crystal	symmetry	functional	result	lab value
MgCu2-type ScAl<sub>2</sub>	-	r2SCANh	lattice parameter a 7.547 Å	a = 7.579 Å (MgCu2 type)
monoclinic CuF2	P21/c	DFT-PBEsol	lattice parameter a 3.312 Å; b-axis length 4.553 Å; cell length c 5.294 Å; lattice parameter β 119.97 deg	a = 3.294, b = 4.568, c = 5.358 Å (4.2 K, neutron powder diffraction, on the paper's own axes)